First-principles data

Crystal  Space group  Case  Functional  Remark  Result  experimental value
Cd2Mn2SeTe3  P3m1  on the lattice of Cd2Zn2SeTe3  r2SCAN+rVV10  -  magnetic moment per atom 1.2 μB per atom  -
LiLuTe2  P3m1  -  GGA-PBEsol  -  lowest optical-branch frequency at the BZ center (negative for an imaginary mode) 78.66 cm^-1; average electronic part of the relative permittivity 7.666; lattice thermal conductivity at 300 K, averaged over x, y and z 3.415 W/m·K; phonon thermal conductivity κph in the plane normal to c at 300 K 4.365 W/m·K; c-axis κ_lat at 300 K 1.514 W/m·K; κl,avg (300 K, no isotope scattering) 3.444 W/m·K  -
tetragonal NiCoBaAs2  I-4m2  -  LAK  -  density of states within about 0.2 eV of the Fermi energy 0.545 states/eV per atom; DOS spin polarization near EF 22.13 %; max. atomic spin moment ms 1.580 Bohr magnetons  -
Ta2WN3  R32  -  LDA  -  density of states within about 0.4 eV of the Fermi energy 0.329 states/eV per atom; WN–TaN mixing energy (P-6m2 endmembers as reference) -14.72 meV per atom  -
orthorhombic ZnMgTe2  Pmc2_1  -  LDA  -  calculated band gap Eg 1.4 eV  -
orthorhombic SnInAg  Ima2  -  GGA-PBEsol  -  volume 22 Å3/atom  -
L12 Pt3Fe  -  -  MVS  not the ground state  magnetic moment per atom 1.3 μB per atom  Fe0.25Pt0.75 (alloy, Fm-3m): saturation moment per atom = 0.94 μB (4.2 K, magnetization)
monoclinic HgZn2AgMg2  C2/m  -  PET-MAD-S 1.6 (machine-learned potential)  -  volume 18 Å3/atom  -
rhombohedral PbSn4SeTe4  R3m  -  r²SCAN  without LO-TO splitting  highest phonon wavenumber at q = 0 (without LO–TO splitting) 141 cm^-1  -
BAl2N3  Cc  +1% biaxial strain in the (100) plane  r²SCAN  -  volume 9 Å3/atom  -
Mg3HgO4  C2/m  -  mBJ  -  me* 0.39 m_e  -
rhombohedral Zn2Hg2S3Se  R3m  -  vdW-DF3-opt2  doubtful: the gap is so narrow that the bands may be crossed or inverted  calculated band gap Eg 0.0 eV  -
trigonal Bi6Ga5In  P3m1  -1% biaxial strain parallel to (0001)  PET-OMAD-S (machine-learned potential)  -  lowest optical-branch frequency at the BZ center (negative for an imaginary mode) 16.73 cm^-1  -
triclinic SnGe7Si4  P1  -1.6% biaxial strain parallel to (001)  HSE  -  calculated band gap Eg 0.8 eV  -
orthorhombic Y3MgO  Pmmm  -  HSE  -  ΔHf -1.2 eV atom⁻¹  -
monoclinic AlIn2ScN4  C2/m  -  GGA-PBEsol  without LO-TO splitting  highest phonon wavenumber at q = 0 (without LO–TO splitting) 618 cm^-1  -
rhombohedral Mg2SeTe  R-3m  -1.6% biaxial strain parallel to (0001)  GGA-PBEsol  -  volume 22 Å3/atom  -
orthorhombic In2Cd2Zn3S8  F222  -3.6% biaxial strain parallel to (001)  BEEF-vdW  -  strain-induced change in total energy 13.64 meV per atom; mean biaxial stress (tension positive) -2.504 GPa  -
tetragonal Ga2MoVSc2  P-4m2  -  r²SCAN  doubtful  max. atomic spin moment ms 0.243 Bohr magnetons  -
rhombohedral AlSc2Ga2N5  R3m  external pressure of 6 GPa  r²SCAN  without LO-TO splitting  highest phonon wavenumber at q = 0 (without LO–TO splitting) 755 cm^-1  -
rhombohedral CuAg3S2  R-3m  -  PET-OMat-S (machine-learned potential)  -  lowest optical-branch frequency at the BZ center (negative for an imaginary mode) 26.64 cm^-1  -
BaPbF2Br2  P4mm  -  GGA-PBEsol  -  lowest optical-branch frequency at the BZ center (negative for an imaginary mode) 22.32 cm^-1; average electronic part of the relative permittivity 4.413; static refractive index n(0) averaged over directions 2.101; signed birefringence (nε − nω) -0.112  -
sulvanite Cu3NbS4  P-43m  -  vdW-DF  -  volume 22 Å3/atom  volume = 20.80 Å³/atom (294 K, diffraction)
trigonal ScRbGeCl6  P312  -  LDA  -  volume 29 Å3/atom  -